tetragonal hafnium germanate (HfGeO4) [I4_1/a] was studied in G0W0 from r2SCAN, where its calculated G₀W₀ gap equals 6.91 eV. Within r2SCAN+rVV10, orthorhombic SrSn2S3 [Imm2] is found to have a formation enthalpy of -1.12 eV/atom. tetragonal Tl2Si2O7 [P4_12_12] was studied in r2SCAN, where its cell volume per atom equals 12.1 A^3/atom. Within r2SCAN+U, double perovskite LiBa2OsO6 is found to have a calculated density of 7.09 g/cm3 and an energy above the lowest-energy combination of other phases of -58 meV per atom. Within r2SCAN, zircon-type gadolinium vanadate is found to have a cell volume per atom of 13.8 A^3/atom. As measured, it has a volume of 13.86 Å³/atom (293 K, diffraction). K2NiCu4F2 [P4/nmm] was studied in r2SCAN (remark: the magnetic order is undecided), where its magnetic moment equals 0.01 μB/atom. cubic Ba23AgW7TcO48 [F-43m] was studied in HSEsol, where its magnetic moment equals 0.00 μB/atom. Within r2SCAN, spinel MgGa2O4 [Fd-3m] is found to have a formation enthalpy of -2.37 eV/atom. The P_{S} defect in orthorhombic LiAgSiS3 [C222_1] was studied in r2SCAN+rVV10, against HSE06's band edges, where its acceptor energy level E_A measured from the top of the valence band equals 0.83 eV, its deepest defect level measured from the nearest band edge equals 0.83 eV and its classical energy barrier to non-radiative capture at the defect equals 2.27 eV. Within the study of a defect (r2SCAN, against HSE06's band edges), the V_{O} defect in orthorhombic sodium ditungstate (Na2W2O7) [Cmce] is found to have a ΔE_f of the defect at midgap under optimal growth conditions for its formation of 1.34 eV. hexagonal Cu6GaGe [P-6m2] was studied in r2SCAN, where its bulk elastic modulus equals 146 GPa. Within r2SCAN, a (101)-oriented surface of orthorhombic Y2ZnTe4 [Pnma] is found to have a surface formation energy of 0.37 J/m^2.